| Formula | Symmetry | experimental value | Theory | V/N [Å3/atom] |
|---|---|---|---|---|
| K2BaThSe4 | P2/m | - | r2SCAN+rVV10 | 33.2 |
| GaMo3Te3 | P63/m | - | r2SCAN+rVV10 | 24.1 |
| Tm₃B₅O₁₂ | Pmna, orthorhombic | - | r²SCAN | 9.0 |
| RbSb₂O₄(PO₄) | C2/c, monoclinic | - | r²SCAN | 14.0 |
| Sr₂RhIrSn₄ | Amm2, orthorhombic | - | r²SCAN | 24.4 |
| LaCuO3 | Pbcm | LaCuO3 (P4/mmm): volume = 11.59 Å³/atom (diffraction) | r²SCAN | 13.9 |
| AlOF | Pmmn, orthorhombic | - | r2SCAN+rVV10 | 9.7 |
| K2Ag2TeSe4 | C2/m | - | r2SCAN+rVV10 | 26.3 |
| ZnBrCl | Cmc2₁, orthorhombic | - | r2SCAN+rVV10 | 27.0 |
| Ni2PdPt2 | C2/m | - | r²SCAN | 13.6 |
| Pd₄Sn | Fdd2, orthorhombic | - | r²SCAN | 16.0 |
| CaAlSi | I41md | - | r²SCAN | 22.0 |
| CoRhIr₆ | P4/mmm, tetragonal | - | r²SCAN | 13.8 |
| CoMnSe₄ | P2/m, monoclinic | - | r2SCAN+rVV10 | 19.2 |
| Sr₃Ni₆As₂P₄ | Immm, orthorhombic | - | r²SCAN | 17.3 |
| Y₃RhIr₂ZnIn₂ | Amm2, orthorhombic | - | r²SCAN | 20.4 |
| SrCaMgSi₂O₇ | P2₁, monoclinic | - | r²SCAN | 13.3 |
| RuZn₃ | I4/mmm, tetragonal | volume = 13.80 Å³/atom (293 K, diffraction) | r²SCAN | 13.5 |
| YCo₆Sn₆ | P6/mmm, hexagonal | - | r²SCAN | 16.8 |
| BaIr4As12 | Im-3 | - | r²SCAN | 19.0 |
| Ni₂InSn | Pmm2, orthorhombic | - | r²SCAN | 17.0 |
| SrRu4As12 | Im-3 | - | r²SCAN | 18.4 |
| D022 TaNi3 | I4/mmm | volume = 12.26 Å³/atom (diffraction) | r²SCAN | 12.0 |
| TiV2Mn3 | P4/mmm | - | r²SCAN | 13.3 |
| C9H16O | P31 | - | r2SCAN+rVV10 | 7.4 |
| Lu3CdN | Pm-3m | - | r²SCAN | 20.4 |
| Ti₈VBi₂ | C2/m, monoclinic | - | r²SCAN | 18.4 |
| Hf₂Co₄Ga₃ | C2/m, monoclinic | - | r²SCAN | 14.0 |
| TiPt₈Zn₂ | C2/m, monoclinic | - | r²SCAN | 14.9 |
| CsCdPuCl6 | Imma | - | r2SCAN+U | 37.5 |
| BaRhZn₂ | R3m, rhombohedral | - | r²SCAN | 23.6 |
| CsLaCo2Br8 | R-3 | - | r2SCAN+U+rVV10 | 33.2 |